At the optB86b-vdW level, CrAu3 (space group P63/mmc) (spins parallel) shows a net magnetic moment μ of 1.07 μB/atom.

At the TPSS level, hexagonal cesium trichlorocobaltate(II) (space group P63/mmc, hexagonal) shows a net magnetic moment μ of 0.60 μB/atom.

At the r²SCAN level, trigonal CoAg2AuIn2 (space group P3m1, trigonal) (in the CoAg2CuIn2 lattice) shows a net magnetic moment μ of 0.30 μB/atom.

At the PBEsol level, orthorhombic Fe3Ir2PdNi6 (space group Pmm2, orthorhombic) (+2.4% equibiaxial strain in (001)) shows a net magnetic moment μ of 1.11 μB/atom.

According to MVS, cubic TaCo2Al (space group Fm-3m, cubic) (+0.5% equibiaxial strain in (001)) has a net magnetic moment μ of 0.50 μB/atom. In the lab, unstrained TaCo2Al (Fm-3m) shows a saturation moment per atom of 0.375 μB.

At the WC level, CsCrS2O8 (space group P-3) shows a net magnetic moment μ of 0.25 μB/atom. In experiments on CsCrS2O8 (P-3), the saturation moment per atom is 0.25 μB (powder, 1.8 K, magnetisation against field).

According to MS-PBEl, tetragonal UPdSb2 (space group P4/nmm, tetragonal) (+3% equibiaxial strain in (001)) has a net magnetic moment μ of 0.00 μB/atom.

According to rSCAN, trigonal NaBaVF6 (space group P312, trigonal) (+1% equibiaxial strain in (0001)) has a net magnetic moment μ of 0.22 μB/atom.

According to MS0, tetragonal Hf2Ir2Co2SnAl (space group P-4m2, tetragonal) has a net magnetic moment μ of 0.38 μB/atom.

At the HSE12 level, orthorhombic Cr2OTeBr2 (space group Pmmn, orthorhombic) (pressurized to 1 GPa) shows a net magnetic moment μ of 1.06 μB/atom.

At the PBEsol level, trigonal Pb3FeNb2O9 (space group P-3m1, trigonal) (in the Ba3FeNb2O9 lattice) shows a net magnetic moment μ of 0.27 μB/atom.

According to rev-vdW-DF2, trigonal ZrVS2Se2 (space group P-3m1, trigonal) has a net magnetic moment μ of 0.16 μB/atom.

At the rVV10 level, monoclinic SiMnSe4 (space group C2/m, monoclinic) ((100) biaxial strain, ε_∥ = +1%, ε_⊥ = 0) shows a net magnetic moment μ of 0.47 μB/atom.

At the r²SCAN level, Sr2FeCuO4 (space group C2/m) (at 3 GPa) shows a net magnetic moment μ of 0.00 μB/atom.

According to PBEsol, hexagonal VCu3 (space group P63/mmc, hexagonal) (remark: not the ground state) has a net magnetic moment μ of 0.39 μB/atom.

At the BLYP level, Ni (space group Fm-3m) (+1.5% uniaxial strain along [111], other dimensions held) shows a net magnetic moment μ of 0.59 μB/atom. When unstrained Ni (fcc, Fm-3m) is measured, the saturation moment per atom is 0.6 μB.

At the r²SCAN level, tetragonal MnPt2Cd (space group P4/mmm, tetragonal) shows a net magnetic moment μ of 0.00 μB/atom.

According to r²SCAN, cubic CoPt3 (space group Pm-3m, cubic) (-1% axial strain in the [001] direction) has a net magnetic moment μ of 0.76 μB/atom. Experimentally, unstrained Co0.25Pt0.75 (Pm-3m) has a saturation moment per atom of 0.61 μB.

According to PBEsol, WC-type vanadium(IV) carbide has a net magnetic moment μ of 0.28 μB/atom.

At the r²SCAN level, rhombohedral CoAgNi5 (space group R3m, rhombohedral) shows a net magnetic moment μ of 0.78 μB/atom.

According to PBEsol+SOC, Cd2CoC10N4O8H14Cl4 (space group P-1) has a net magnetic moment μ of 0.07 μB/atom.

According to LDA, tetragonal WCoPt2 (space group P4/mmm, tetragonal) (remark: not the ground state) has a net magnetic moment μ of 0.00 μB/atom.

At the M08-HX level, orthorhombic Sr2CuCrO3S (space group Pmmn, orthorhombic) (udud magnetic order) shows a net magnetic moment μ of 0.00 μB/atom.

At the PBEsol level, Sr2Co3O3S2 (space group Pbam) (on the lattice of Sr2Fe3O3S2) shows a net magnetic moment μ of 0.72 μB/atom.